Computed values

SevenNet-0+D3(BJ) (machine-learned potential) predicts that As4 Hg1 In4 S1 (R3m) (remark: without LO-TO splitting) has a highest-frequency Γ mode without LO–TO splitting of 302 cm-1.
DFT-PBEsol gives bismuth oxyselenide (Bi2O2Se) (I4/mmm) (uniaxial [100] strain of +0.5%) (remark: without LO-TO splitting) a highest-frequency Γ mode without LO–TO splitting of 430 cm-1.
Experiment gives unstrained SiO2 (P42/mnm) a highest zone-centre phonon of 966.2 cm⁻¹ (Raman). DFT-r2SCAN predicts that silica (SiO2) (P2_1/c) (-0.8% equibiaxial strain in (001)) (remark: without LO-TO splitting) has a highest-frequency Γ mode without LO–TO splitting of 1199 cm-1.
DFT-PBEsol gives Sc2RhPd (P4/mmm) (remark: without LO-TO splitting) a highest-frequency Γ mode without LO–TO splitting of 289 cm-1.
MACE-MPA-0 (machine-learned potential) gives Ag1 Ga1 V2 (P4/mmm) (remark: without LO-TO splitting) a highest-frequency Γ mode without LO–TO splitting of 216 cm-1.
DFT-r2SCAN predicts that Ag3 Co1 (I4/mmm) (remark: not the ground state; doubtful: differences from other cells or methods may come from unequal k-meshes, smearings or other settings; without LO-TO splitting) has a highest-frequency Γ mode without LO–TO splitting of 183 cm-1.
HSE12s predicts that BaCu3Si (R3m) (remark: without LO-TO splitting) has a highest-frequency Γ mode without LO–TO splitting of 303 cm-1.
DFT-PBEsol gives C1 Nb1 Si1 Ti1 (Pmm2) (remark: without LO-TO splitting) a highest-frequency Γ mode without LO–TO splitting of 694 cm-1.
DFT-r2SCAN predicts that Au4 Zr1 (I4/m) (cell parameters taken from TiAu4) (remark: without LO-TO splitting) has a highest-frequency Γ mode without LO–TO splitting of 194 cm-1.
SevenNet-0 (machine-learned potential) gives ScMo5 (C2/m) (remark: without LO-TO splitting) a highest-frequency Γ mode without LO–TO splitting of 233 cm-1.
DFT-HSE06 gives Ni2Ga2Sn (P-3m1) (remark: without LO-TO splitting) a highest-frequency Γ mode without LO–TO splitting of 257 cm-1.
DFT-PBEsol predicts that TaNbVN3 (Amm2) (remark: without LO-TO splitting) has a highest-frequency Γ mode without LO–TO splitting of 635 cm-1.